Relaxed structures from a DFT study of Ru on Zn's site in ZnS (F-43m)

They can include metastable forms and reference structures, such as a clean host or a free molecule. Learned potentials proposed many of the starting structures, and made any amorphous part.

A periodic cell (RuS27Zn26, atomic moments summing to 1.7 μB), relaxed in r2SCAN with forces of up to 0.25 eV/Å left:
54
Lattice="-8.0852 0 8.0852 0 8.0852 8.0852 -8.0852 8.0852 0" pbc="T T T"
Zn -5.389 5.377 0.027
Zn -8.054 5.376 2.699
Zn -2.697 5.39 2.693
S -4.042 4.032 4.044
S -6.725 6.735 4.045
S -9.425 9.422 4.033
Zn -8.09 2.73 5.374
Zn -2.708 2.674 5.383
Zn -10.779 5.404 5.391
Zn -5.389 5.39 5.393
Zn -0.032 5.375 5.384
Zn -8.08 8.088 5.386
S -6.74 4.046 6.743
S -9.433 6.744 6.738
S -4.037 6.736 6.729
S -12.142 9.418 6.747
S -6.732 9.426 6.735
S -9.441 12.091 6.731
Ru -8.077 0.01 8.087
Zn -10.793 2.726 8.079
Zn -5.378 2.726 8.091
Zn -8.086 5.403 8.085
Zn -2.695 5.379 8.059
Zn -10.785 8.087 8.091
Zn -5.385 8.087 8.08
Zn -8.086 10.771 8.085
S -9.429 4.046 9.43
S -12.132 6.736 9.443
S -6.737 6.743 9.433
S -9.437 9.426 9.438
S -4.027 9.42 9.425
S -12.113 12.144 9.441
S -6.729 12.09 9.441
S -9.383 14.774 9.394
S -14.791 9.487 9.477
Zn -8.082 2.732 10.799
Zn -5.391 5.405 10.779
Zn -13.472 8.101 10.787
Zn -8.091 8.087 10.784
Zn -10.782 10.783 10.782
Zn -5.379 10.759 10.788
Zn -10.751 16.159 10.753
S -9.444 6.735 12.128
S -12.125 9.441 12.129
S -6.745 9.423 12.139
S -14.811 12.146 12.144
S -9.441 12.146 12.112
S -12.126 14.837 12.129
Zn -10.782 8.102 13.472
Zn -13.473 10.782 13.473
Zn -13.504 16.158 13.5
S -9.462 9.485 14.786
S -12.141 12.144 14.814
S -14.866 14.768 14.858

A periodic cell (RuS27Zn26, atomic moments summing to 3.4 μB), relaxed in r2SCAN:
54
Lattice="-8.0852 0 8.0852 0 8.0852 8.0852 -8.0852 8.0852 0" pbc="T T T"
Zn -2.704 0.009 2.703
Zn -5.394 2.697 2.7
Zn -8.086 5.388 2.7
S -4.042 4.04 4.044
S -6.741 6.739 4.035
S -9.426 9.427 4.037
Zn -5.382 0.008 5.383
Zn -8.086 2.708 5.385
Zn -2.691 2.697 5.385
Zn -10.781 5.395 5.391
Zn -5.394 5.399 5.384
Zn -8.085 8.09 5.391
S -6.735 4.043 6.733
S -9.432 6.735 6.74
S -4.043 6.734 6.734
S -12.128 9.434 6.736
S -6.737 9.431 6.741
S -9.434 12.127 6.737
Zn -10.786 2.711 8.086
Zn -5.384 2.713 8.085
Zn -13.452 5.377 8.088
Zn -8.085 5.393 8.085
Zn -2.716 5.38 8.082
Zn -10.784 8.091 8.084
Zn -5.388 8.09 8.086
Zn -8.085 10.79 8.085
Ru -8.081 16.153 8.086
S -9.433 4.043 9.438
S -12.125 6.734 9.438
S -6.737 6.735 9.433
S -9.432 9.431 9.43
S -4.042 9.434 9.436
S -12.13 12.122 9.436
S -6.734 12.127 9.435
S -14.781 9.473 9.463
S -9.489 14.774 9.463
Zn -8.086 2.71 10.786
Zn -10.777 5.399 10.786
Zn -5.39 5.395 10.778
Zn -13.465 8.092 10.789
Zn -8.086 8.091 10.779
Zn -10.78 10.785 10.778
S -9.427 6.739 12.137
S -12.126 9.439 12.129
S -6.742 9.427 12.135
S -14.819 12.125 12.128
S -9.435 12.125 12.129
S -12.127 14.821 12.128
Zn -8.085 5.388 13.47
Zn -10.789 8.091 13.468
Zn -13.476 10.786 13.477
S -9.472 9.471 14.797
S -12.121 12.12 14.82
S -14.764 14.771 14.795

A periodic cell (RuS27Zn26, charge +2), relaxed in r2SCAN with forces of up to 0.19 eV/Å left:
54
Lattice="-8.0852 0 8.0852 0 8.0852 8.0852 -8.0852 8.0852 0" pbc="T T T"
Zn -2.73 2.737 0.07
Zn -5.338 5.348 0.058
Zn -2.739 0.067 2.737
Zn -5.386 2.711 2.699
Zn -0.066 2.74 2.73
Zn -8.03 5.345 2.749
Zn -2.701 5.394 2.7
Zn -5.344 8.031 2.742
S -4.041 4.044 4.043
S -6.744 6.741 4.051
S -9.428 9.428 4.053
Zn -5.346 0.068 5.344
Zn -0.058 5.351 5.338
Zn -2.741 8.028 5.348
Zn -8.013 2.739 5.358
Zn -2.699 2.71 5.385
Zn -10.761 5.408 5.408
Zn -5.386 5.394 5.382
Zn -8.083 8.094 5.41
Zn -5.404 10.768 5.405
S -6.741 4.062 6.744
S -9.43 6.744 6.739
S -4.055 6.741 6.743
S -12.114 9.427 6.742
S -6.742 9.434 6.743
S -9.427 12.124 6.742
Zn -5.356 2.739 8.016
Zn -2.745 5.352 8.027
Zn -8.087 5.425 8.086
Zn -10.758 8.093 8.087
Zn -5.413 8.094 8.082
Zn -8.086 10.773 8.086
Ru -8.081 16.127 8.09
S -9.428 4.057 9.43
S -12.117 6.743 9.429
S -6.738 6.744 9.431
S -14.877 9.382 9.376
S -9.428 9.433 9.43
S -4.055 9.427 9.431
S -12.135 12.119 9.441
S -6.742 12.124 9.43
S -9.407 14.85 9.407
Zn -5.408 5.41 10.761
Zn -8.088 8.093 10.758
Zn -10.765 10.771 10.765
S -9.429 6.744 12.119
S -6.741 9.427 12.116
S -12.124 9.452 12.129
S -14.81 12.119 12.122
S -9.442 12.115 12.139
S -12.126 14.812 12.129
S -12.118 12.116 14.813
S -9.369 9.378 14.885
S -14.846 14.85 14.85

A periodic cell (RuS27Zn26, charge -2, atomic moments summing to 1.7 μB), relaxed in r2SCAN with forces of up to 0.17 eV/Å left:
54
Lattice="-8.0852 0 8.0852 0 8.0852 8.0852 -8.0852 8.0852 0" pbc="T T T"
S -4.058 4.04 4.028
S -6.747 6.749 4.016
S -9.458 9.417 4.022
Zn -8.091 2.799 5.336
Zn -2.71 2.689 5.378
Zn -5.394 5.429 5.364
Zn -8.087 8.091 5.368
Zn -1.972 7.523 6.115
S -6.724 4.073 6.723
S -9.445 6.736 6.725
S -12.151 9.417 6.715
S -6.733 9.424 6.728
S -9.446 12.094 6.726
S -4.057 6.665 6.779
Zn -5.46 2.643 8.1
Zn -10.83 2.798 8.076
Zn -8.093 5.394 8.079
Zn -10.803 8.09 8.084
Zn -5.369 8.083 8.066
Zn -8.092 10.775 8.08
Zn -10.823 13.393 8.157
S -9.448 4.073 9.449
S -6.74 6.743 9.43
S -12.156 6.751 9.425
S -14.877 9.379 9.384
S -9.445 9.424 9.438
S -4.05 9.454 9.416
S -6.755 12.137 9.415
S -9.497 14.794 9.378
S -12.174 12.037 9.461
Zn -8.073 2.644 10.716
Zn -2.692 8.046 10.728
Zn -8.128 13.552 10.713
Zn -10.808 5.43 10.777
Zn -8.105 8.083 10.801
Zn -13.474 8.215 10.785
Zn -5.414 10.793 10.755
Zn -13.487 13.448 10.77
Zn -10.847 10.719 10.868
S -9.392 6.666 12.114
S -6.754 9.453 12.118
S -14.794 12.039 12.085
S -9.457 12.193 12.056
S -12.156 14.826 12.101
S -12.069 9.327 12.189
Zn -13.39 10.721 13.411
Zn -16.101 13.394 13.433
Zn -10.807 13.482 13.449
Zn -5.443 8.046 13.478
S -9.597 9.752 14.654
S -12.2 12.195 14.801
S -14.881 14.798 14.758
Ru -8.347 8.16 15.913
Zn -13.544 13.556 16.128

A periodic cell (RuS27Zn26, charge -4), relaxed in r2SCAN with forces of up to 0.15 eV/Å left:
54
Lattice="-8.0852 0 8.0852 0 8.0852 8.0852 -8.0852 8.0852 0" pbc="T T T"
Zn -1.842 2.052 0.527
Zn -5.39 8.09 2.709
S -4.059 4.086 4.03
S -6.769 6.744 4.036
S -9.46 9.481 4.1
Zn -2.821 8.004 5.224
Zn -2.73 2.753 5.426
Zn -5.441 5.435 5.394
Zn -8.076 8.12 5.393
Zn -7.766 2.108 5.878
S -6.756 4.169 6.71
S -4.062 6.73 6.719
S -9.436 6.766 6.737
S -12.148 9.413 6.686
S -6.705 9.472 6.736
S -9.439 12.186 6.738
Zn -6.076 2.075 7.67
Ru -8.122 0.536 7.938
Zn -8.06 5.434 8.085
Zn -10.803 8.126 8.068
Zn -5.316 8.148 8.086
Zn -8.082 10.834 8.074
Zn -10.782 13.548 8.21
S -12.168 12.099 9.338
S -9.359 14.995 9.289
S -12.154 6.762 9.4
S -6.7 6.788 9.429
S -9.448 9.474 9.414
S -6.74 12.194 9.393
S -9.361 4.145 9.52
S -3.999 9.466 9.468
S -14.845 9.408 9.686
Zn -10.805 5.432 10.729
Zn -5.395 10.839 10.721
Zn -13.402 13.442 10.711
Zn -8.22 13.572 10.697
Zn -8.092 8.133 10.758
Zn -10.806 10.943 10.781
Zn -10.723 16.13 10.753
Zn -16.101 10.849 10.882
S -9.426 6.726 12.07
S -6.665 9.409 12.054
S -12.178 9.494 12.052
S -9.351 12.136 12.086
S -12.049 14.757 12.097
S -14.759 12.213 12.196
Zn -13.441 16.057 13.402
Zn -8.027 5.502 13.528
Zn -13.355 10.877 13.52
Zn -10.733 13.354 13.463
S -9.815 9.494 14.463
S -14.889 14.98 14.838
S -12.067 12.156 14.897
Zn -13.513 13.554 15.986

A periodic cell (RuS27Zn26, charge -3, atomic moments summing to 0.9 μB), relaxed in r2SCAN with forces of up to 0.17 eV/Å left:
54
Lattice="-8.0852 0 8.0852 0 8.0852 8.0852 -8.0852 8.0852 0" pbc="T T T"
Zn -1.959 2.074 0.488
Zn -5.381 2.761 2.643
Zn -10.73 8.031 2.699
S -4.051 4.085 4.04
S -6.762 6.756 4.025
S -9.453 9.469 4.106
Zn -2.815 8.027 5.263
Zn -2.724 2.749 5.429
Zn -5.432 5.441 5.381
Zn -8.068 8.11 5.404
Zn -7.756 2.189 5.771
S -6.752 4.157 6.703
S -4.055 6.731 6.721
S -9.432 6.761 6.748
S -12.15 9.414 6.694
S -6.708 9.464 6.749
S -9.437 12.178 6.747
Zn -6.072 2.098 7.648
Ru -8.182 0.544 7.797
Zn -8.075 5.412 8.088
Zn -10.797 8.123 8.076
Zn -5.334 8.13 8.084
Zn -8.076 10.828 8.083
Zn -10.795 13.516 8.203
S -12.177 12.085 9.343
S -9.395 14.975 9.3
S -12.139 6.769 9.428
S -6.709 6.765 9.426
S -9.439 9.467 9.418
S -6.729 12.188 9.402
S -9.365 4.095 9.52
S -4.002 9.438 9.479
S -14.913 9.452 9.646
Zn -10.793 5.419 10.75
Zn -8.09 8.121 10.748
Zn -13.401 13.439 10.714
Zn -8.202 13.571 10.693
Zn -13.504 8.121 10.767
Zn -10.795 10.938 10.775
Zn -16.103 10.885 10.937
S -6.639 9.388 12.035
S -9.426 6.738 12.094
S -12.184 9.49 12.053
S -9.339 12.137 12.076
S -12.036 14.731 12.107
S -14.752 12.225 12.229
Zn -13.399 16.066 13.39
Zn -13.357 10.866 13.544
Zn -10.716 13.34 13.481
Zn -16.129 13.583 13.549
S -9.825 9.64 14.43
S -14.813 14.947 14.83
S -12.061 12.146 14.913
Zn -13.47 13.528 16.043

A periodic cell (RuS27Zn26, charge -1, atomic moments summing to 2.5 μB), relaxed in r2SCAN with forces of up to 0.20 eV/Å left:
54
Lattice="-8.0852 0 8.0852 0 8.0852 8.0852 -8.0852 8.0852 0" pbc="T T T"
Zn -5.389 2.696 2.696
S -4.042 4.043 4.044
S -6.734 6.73 4.039
S -9.433 9.428 4.043
Zn -2.695 2.697 5.389
Zn -5.394 5.397 5.394
Zn -8.082 8.088 5.38
S -6.734 4.037 6.738
S -9.431 6.738 6.739
S -4.038 6.73 6.736
S -12.127 9.431 6.736
S -6.738 9.429 6.743
S -9.436 12.125 6.735
Ru -8.087 0.013 8.083
Zn -8.085 5.387 8.084
Zn -10.791 8.088 8.088
Zn -5.379 8.088 8.084
Zn -13.482 10.775 8.108
Zn -8.084 10.798 8.086
Zn -10.77 13.487 8.107
S -9.432 4.038 9.435
S -12.13 6.73 9.437
S -6.738 6.736 9.433
S -9.429 9.428 9.431
S -4.041 9.431 9.435
S -12.128 12.127 9.435
S -6.731 12.126 9.439
S -14.777 9.471 9.482
S -9.465 14.78 9.472
Zn -10.776 5.396 10.777
Zn -13.477 8.11 10.778
Zn -8.086 8.089 10.791
Zn -16.149 10.777 10.776
Zn -10.782 10.79 10.781
Zn -13.471 13.478 10.783
Zn -8.105 13.483 10.773
Zn -10.77 16.152 10.769
S -9.434 6.73 12.131
S -12.127 9.446 12.128
S -6.734 9.431 12.13
S -14.818 12.128 12.127
S -9.438 12.126 12.129
S -12.127 14.824 12.129
Zn -10.779 8.109 13.476
Zn -13.474 10.79 13.473
Zn -8.107 10.779 13.48
Zn -16.15 13.485 13.484
Zn -10.784 13.478 13.472
Zn -13.486 16.152 13.486
S -9.481 9.475 14.773
S -12.126 12.126 14.819
S -14.786 14.78 14.788
Zn -10.774 10.778 16.148
Zn -13.483 13.485 16.149

A periodic cell (RuS27Zn26, charge -2, atomic moments summing to 1.6 μB), relaxed in r2SCAN with forces of up to 0.21 eV/Å left:
54
Lattice="-8.0852 0 8.0852 0 8.0852 8.0852 -8.0852 8.0852 0" pbc="T T T"
Zn -5.357 8.076 2.731
S -4.039 4.03 4.044
S -6.73 6.705 4.055
S -9.439 9.419 4.051
Zn -5.413 5.359 5.414
Zn -8.078 8.078 5.375
Zn -2.734 8.062 5.35
Zn -10.772 10.781 5.4
S -6.741 3.989 6.749
S -9.424 6.722 6.746
S -4.05 6.701 6.737
S -12.121 9.418 6.734
S -6.738 9.423 6.743
S -9.431 12.133 6.739
Ru -8.108 0.34 8.064
Zn -8.086 5.35 8.085
Zn -10.796 8.077 8.092
Zn -5.373 8.079 8.08
Zn -13.482 10.729 8.14
Zn -8.084 10.805 8.087
Zn -10.719 13.534 8.15
S -9.421 3.989 9.43
S -12.118 6.706 9.44
S -6.743 6.722 9.426
S -9.428 9.423 9.431
S -4.046 9.419 9.442
S -12.112 12.141 9.431
S -6.734 12.134 9.436
S -9.358 14.902 9.369
S -14.71 9.428 9.551
Zn -8.143 13.534 10.729
Zn -10.733 16.113 10.736
Zn -10.756 5.361 10.756
Zn -8.09 8.079 10.795
Zn -16.118 10.731 10.778
Zn -10.785 10.795 10.787
Zn -5.396 10.781 10.772
Zn -13.467 13.468 10.787
S -9.433 6.702 12.119
S -12.127 9.45 12.128
S -6.727 9.418 12.121
S -14.821 12.141 12.144
S -9.432 12.142 12.112
S -12.127 14.826 12.13
Zn -8.125 10.739 13.475
Zn -13.467 10.795 13.471
Zn -16.107 13.533 13.533
Zn -10.788 13.465 13.468
Zn -13.521 16.113 13.522
S -9.574 9.462 14.675
S -12.143 12.143 14.825
S -14.89 14.902 14.894
Zn -10.776 10.738 16.127
Zn -13.53 13.535 16.111

A periodic cell (RuS64Zn63, atomic moments summing to 1.6 μB), relaxed in r2SCAN:
128
Lattice="-10.7802 0 10.7802 0 10.7802 10.7802 -10.7802 10.7802 0" pbc="T T T"
Zn -5.394 5.395 0.001
Zn -8.089 8.072 0.018
Zn -8.077 5.375 2.702
Zn -2.696 5.392 2.694
Zn -10.757 8.071 2.696
Zn -5.393 8.088 2.694
S -4.041 4.038 4.041
S -6.737 6.733 4.044
S -9.427 9.432 4.039
S -12.119 12.124 4.032
Zn -2.695 2.687 5.383
Zn -10.779 5.396 5.386
Zn -5.391 5.387 5.39
Zn -0.002 5.396 5.394
Zn -13.473 8.089 5.388
Zn -8.084 8.087 5.39
Zn -2.697 8.087 5.39
Zn -10.778 10.78 5.387
S -6.739 4.038 6.74
S -9.431 6.737 6.737
S -4.043 6.733 6.737
S -12.127 9.433 6.736
S -6.735 9.431 6.737
S -14.825 12.123 6.739
S -9.431 12.125 6.736
S -12.128 14.814 6.732
Zn -10.79 2.723 8.073
Zn -13.478 5.4 8.082
Zn -8.086 5.391 8.086
Zn -2.704 5.375 8.079
Zn -16.173 8.088 8.088
Zn -10.78 8.088 8.084
Zn -5.388 8.088 8.086
Zn -0.025 8.068 8.082
Zn -13.475 10.781 8.086
Zn -8.084 10.78 8.084
Zn -16.183 13.465 8.09
Zn -10.779 13.474 8.084
Zn -8.086 16.172 8.085
S -9.435 4.046 9.435
S -12.129 6.742 9.432
S -6.736 6.737 9.432
S -14.825 9.433 9.434
S -9.432 9.432 9.433
S -4.034 9.433 9.429
S -17.536 12.12 9.444
S -12.127 12.126 9.433
S -6.735 12.125 9.432
S -14.831 14.812 9.434
S -9.43 14.819 9.431
S -12.136 17.491 9.426
Ru -10.775 0.025 10.779
Zn -13.482 2.719 10.768
Zn -8.082 2.718 10.792
Zn -10.781 5.397 10.78
Zn -5.387 5.396 10.779
Zn -13.477 8.088 10.781
Zn -8.084 8.088 10.779
Zn -2.69 8.075 10.762
Zn -16.176 10.779 10.784
Zn -10.781 10.781 10.78
Zn -5.386 10.779 10.777
Zn -13.477 13.474 10.781
Zn -8.084 13.474 10.779
Zn -10.781 16.163 10.78
S -12.127 4.048 12.126
S -14.825 6.738 12.129
S -9.432 6.741 12.129
S -17.527 9.433 12.132
S -12.128 9.432 12.128
S -6.736 9.433 12.127
S -14.825 12.124 12.129
S -9.433 12.126 12.128
S -4.026 12.121 12.117
S -17.508 14.835 12.136
S -12.13 14.819 12.13
S -6.73 14.813 12.127
S -14.817 17.523 12.126
S -9.425 17.491 12.135
S -12.062 20.183 12.074
S -20.19 12.169 12.166
Zn -13.435 21.551 13.438
Zn -10.774 2.726 13.488
Zn -8.083 5.401 13.478
Zn -10.782 8.088 13.476
Zn -5.388 8.089 13.473
Zn -18.862 10.798 13.482
Zn -13.477 10.78 13.476
Zn -8.086 10.781 13.474
Zn -16.169 13.477 13.478
Zn -10.782 13.474 13.476
Zn -5.38 13.466 13.471
Zn -13.474 16.173 13.475
S -12.129 6.737 14.824
S -14.826 9.431 14.824
S -9.433 9.433 14.824
S -17.509 12.134 14.832
S -12.129 12.125 14.825
S -6.736 12.123 14.823
S -20.204 14.839 14.837
S -14.823 14.828 14.822
S -9.433 14.813 14.829
S -17.514 17.528 14.826
S -12.126 17.522 14.818
S -14.803 20.221 14.804
Zn -8.088 8.088 16.172
Zn -16.17 10.784 16.17
Zn -10.784 10.78 16.174
Zn -5.39 10.778 16.17
Zn -18.863 13.478 16.173
Zn -13.478 13.478 16.168
Zn -8.087 13.467 16.178
Zn -16.171 16.175 16.17
S -12.134 9.432 17.522
S -14.831 12.134 17.51
S -9.442 12.123 17.53
S -17.518 14.828 17.519
S -12.137 14.838 17.505
S -20.215 17.52 17.521
S -14.826 17.527 17.515
S -17.536 20.22 17.536
Zn -13.479 10.798 18.859
Zn -16.173 13.478 18.863
Zn -18.906 21.548 18.901
S -12.154 12.168 20.18
S -14.834 14.836 20.205
S -17.522 17.521 20.214
S -20.274 20.173 20.262

A periodic cell (RuS64Zn63, charge +2), relaxed in r2SCAN:
128
Lattice="-10.7802 0 10.7802 0 10.7802 10.7802 -10.7802 10.7802 0" pbc="T T T"
Zn -5.389 5.388 0.006
Zn -2.735 2.735 0.058
Zn -8.041 8.04 0.053
Zn -2.742 0.053 2.741
Zn -5.402 2.704 2.702
Zn -0.058 2.736 2.735
Zn -8.079 5.38 2.703
Zn -2.704 5.402 2.703
Zn -10.729 8.04 2.74
Zn -5.381 8.078 2.703
Zn -8.044 10.725 2.736
S -4.042 4.039 4.041
S -6.739 6.736 4.042
S -9.438 9.434 4.052
S -12.124 12.121 4.052
Zn -5.391 0.008 5.389
Zn -8.079 2.704 5.379
Zn -2.703 2.703 5.4
Zn -10.775 5.388 5.392
Zn -5.391 5.39 5.39
Zn -0.008 5.389 5.388
Zn -13.473 8.085 5.403
Zn -8.078 8.078 5.399
Zn -2.704 8.078 5.38
Zn -10.781 10.78 5.42
Zn -5.39 10.774 5.39
Zn -8.088 13.471 5.4
S -6.74 4.038 6.739
S -9.437 6.735 6.736
S -4.042 6.737 6.738
S -12.13 9.428 6.741
S -6.737 9.433 6.736
S -14.824 12.122 6.737
S -9.431 12.127 6.742
S -12.125 14.822 6.737
Zn -8.04 0.053 8.038
Zn -10.724 2.735 8.045
Zn -0.054 8.04 8.039
Zn -2.737 10.724 8.044
Zn -5.38 2.703 8.077
Zn -13.473 5.398 8.088
Zn -8.078 5.402 8.076
Zn -2.703 5.381 8.077
Zn -16.158 8.085 8.088
Zn -10.778 8.088 8.088
Zn -5.401 8.079 8.076
Zn -13.472 10.783 8.088
Zn -8.089 10.777 8.087
Zn -10.784 13.472 8.088
Zn -5.4 13.472 8.087
Zn -8.088 16.156 8.087
S -9.437 4.051 9.435
S -12.131 6.738 9.431
S -6.737 6.735 9.435
S -14.819 9.428 9.431
S -9.434 9.43 9.433
S -4.053 9.434 9.437
S -17.508 12.12 9.436
S -12.128 12.125 9.433
S -6.743 12.127 9.43
S -14.824 14.822 9.436
S -9.431 14.816 9.431
S -12.124 17.506 9.437
Zn -8.046 2.736 10.722
Zn -2.742 8.04 10.726
Zn -10.781 5.42 10.779
Zn -5.393 5.389 10.772
Zn -13.473 8.088 10.783
Zn -8.09 8.088 10.777
Zn -16.141 10.78 10.78
Zn -10.781 10.78 10.78
Zn -5.422 10.78 10.78
Zn -13.473 13.472 10.777
Zn -8.089 13.472 10.783
Zn -10.781 16.14 10.78
Ru -10.778 21.536 10.783
S -12.125 4.052 12.124
S -14.825 6.735 12.125
S -9.431 6.738 12.13
S -17.508 9.434 12.123
S -12.128 9.43 12.127
S -6.743 9.428 12.129
S -20.268 12.075 12.072
S -14.819 12.127 12.13
S -9.434 12.125 12.127
S -4.053 12.12 12.124
S -17.526 14.811 12.131
S -12.13 14.816 12.13
S -6.737 14.822 12.124
S -14.818 17.518 12.133
S -9.438 17.506 12.124
S -12.091 20.254 12.087
Zn -8.089 5.399 13.472
Zn -10.784 8.088 13.471
Zn -5.405 8.086 13.472
Zn -13.474 10.777 13.472
Zn -8.09 10.783 13.471
Zn -16.161 13.471 13.473
Zn -10.778 13.472 13.472
Zn -13.474 16.156 13.474
S -12.125 6.735 14.824
S -14.825 9.433 14.824
S -9.432 9.428 14.819
S -17.526 12.129 14.816
S -12.131 12.127 14.819
S -6.738 12.122 14.823
S -20.21 14.811 14.815
S -14.825 14.819 14.824
S -9.437 14.822 14.823
S -17.518 17.512 14.823
S -12.133 17.518 14.818
S -14.819 20.203 14.819
Zn -10.781 10.781 16.139
Zn -8.089 8.085 16.156
Zn -13.474 13.472 16.16
Zn -16.171 16.168 16.17
S -12.124 9.434 17.508
S -14.815 12.13 17.526
S -9.437 12.121 17.508
S -17.517 14.819 17.517
S -12.132 14.81 17.527
S -20.208 17.518 17.523
S -14.824 17.511 17.517
S -17.522 20.203 17.522
S -14.814 14.81 20.209
S -17.523 17.518 20.208
S -12.071 12.07 20.272
S -20.252 20.253 20.251

A periodic cell (RuS64Zn63, charge -1, atomic moments summing to 2.5 μB), relaxed in r2SCAN:
128
Lattice="-10.7802 0 10.7802 0 10.7802 10.7802 -10.7802 10.7802 0" pbc="T T T"
S -4.042 4.04 4.043
S -6.738 6.736 4.042
S -9.431 9.429 4.037
S -12.13 12.127 4.038
Zn -5.391 5.391 5.39
Zn -8.092 8.093 5.384
Zn -10.781 10.781 5.372
Zn -13.468 13.469 5.383
S -6.738 4.04 6.739
S -9.431 6.733 6.736
S -4.042 6.736 6.739
S -12.126 9.432 6.736
S -6.735 9.43 6.736
S -14.825 12.126 6.736
S -9.434 12.124 6.736
S -12.128 14.823 6.736
Zn -8.092 5.383 8.092
Zn -10.781 8.082 8.082
Zn -5.383 8.093 8.093
Zn -13.479 10.779 8.082
Zn -8.082 10.782 8.082
Zn -16.178 13.468 8.093
Zn -10.779 13.479 8.082
Zn -13.468 16.178 8.093
S -9.43 4.035 9.431
S -12.126 6.733 9.435
S -6.735 6.733 9.432
S -14.825 9.432 9.434
S -9.432 9.43 9.432
S -4.037 9.429 9.432
S -17.523 12.127 9.431
S -12.128 12.126 9.432
S -6.735 12.124 9.435
S -14.825 14.823 9.432
S -9.434 14.823 9.435
S -12.13 17.521 9.432
Ru -10.781 0.005 10.78
Zn -10.781 5.372 10.78
Zn -13.479 8.082 10.779
Zn -8.082 8.082 10.781
Zn -16.188 10.781 10.78
Zn -10.78 10.78 10.78
Zn -5.372 10.78 10.781
Zn -18.877 13.464 10.803
Zn -13.478 13.479 10.781
Zn -8.082 13.478 10.779
Zn -16.171 16.171 10.788
Zn -10.781 16.188 10.78
Zn -13.462 18.878 10.803
S -12.13 4.035 12.13
S -14.825 6.733 12.129
S -9.434 6.733 12.126
S -17.523 9.429 12.129
S -12.128 9.43 12.129
S -6.736 9.431 12.127
S -14.825 12.124 12.126
S -9.432 12.126 12.129
S -4.037 12.127 12.129
S -17.51 14.829 12.13
S -12.126 14.823 12.126
S -6.735 14.823 12.128
S -14.83 17.509 12.13
S -9.431 17.521 12.129
S -20.181 12.158 12.161
S -12.157 20.182 12.158
Zn -13.468 5.383 13.468
Zn -16.177 8.093 13.468
Zn -10.779 8.082 13.478
Zn -18.876 10.804 13.465
Zn -13.479 10.782 13.478
Zn -8.082 10.779 13.478
Zn -21.538 13.464 13.464
Zn -16.175 13.477 13.476
Zn -10.782 13.478 13.478
Zn -5.383 13.468 13.468
Zn -18.864 16.167 13.477
Zn -13.477 16.176 13.476
Zn -8.093 16.177 13.467
Zn -16.166 18.864 13.477
Zn -10.802 18.877 13.463
Zn -13.462 21.539 13.462
S -12.129 6.733 14.826
S -14.825 9.43 14.826
S -9.434 9.432 14.825
S -17.51 12.13 14.831
S -12.126 12.124 14.825
S -6.735 12.126 14.825
S -20.211 14.829 14.83
S -14.822 14.821 14.822
S -9.432 14.823 14.825
S -17.517 17.516 14.823
S -12.13 17.509 14.831
S -14.83 20.21 14.83
Zn -13.468 8.093 16.177
Zn -16.17 10.789 16.17
Zn -10.78 10.781 16.188
Zn -18.864 13.477 16.165
Zn -13.477 13.477 16.175
Zn -8.093 13.468 16.177
Zn -21.553 16.171 16.17
Zn -16.171 16.17 16.17
Zn -10.788 16.171 16.171
Zn -18.864 18.864 16.175
Zn -13.477 18.864 16.165
Zn -16.171 21.553 16.17
S -12.129 9.429 17.524
S -14.831 12.13 17.51
S -9.431 12.127 17.523
S -17.518 14.821 17.518
S -12.131 14.829 17.51
S -20.211 17.509 17.51
S -14.823 17.516 17.518
S -17.511 20.21 17.511
Zn -13.466 10.804 18.875
Zn -16.166 13.477 18.864
Zn -10.803 13.465 18.876
Zn -18.864 16.176 18.864
Zn -13.477 16.167 18.864
Zn -21.539 18.878 18.878
Zn -16.175 18.864 18.864
Zn -18.879 21.539 18.879
S -12.16 12.159 20.18
S -14.83 14.829 20.21
S -17.51 17.509 20.211
S -20.184 20.182 20.184
Zn -13.464 13.465 21.537
Zn -18.878 18.878 21.538
Zn -16.17 16.171 21.553
